DFT results

We ran DFT-LDA on HoAu2 (space group I4/mmm) and found that its a-axis lattice constant is 3.624 Å and its c-axis lattice parameter is 8.799 Å. In experiments on HoAu2 (I4/mmm), a = 3.675 Å (C11 type).

We ran HSE on hcp Cd (space group P6_3/mmc) and found that its a-axis lattice constant is 3.015 Å and its c-axis lattice parameter is 5.636 Å. When it is measured, a = 2.98 Å.

When pyrochlore Cd2Re2O7 is calculated with r2SCAN+D3, the a-axis lattice constant is 10.205 Å. As measured, it has a = 10.223 Å (α-pyrochlore).

We ran PBE+D3 on NdAlGe (space group I4_1md) and found that its a-axis lattice constant is 4.214 Å and its c-axis lattice parameter is 14.655 Å. As measured, NdAlGe (I41md) has a = 4.224, c = 14.624 Å (tetragonal LaPtSi type, 4.8 K, single crystal neutron diffraction).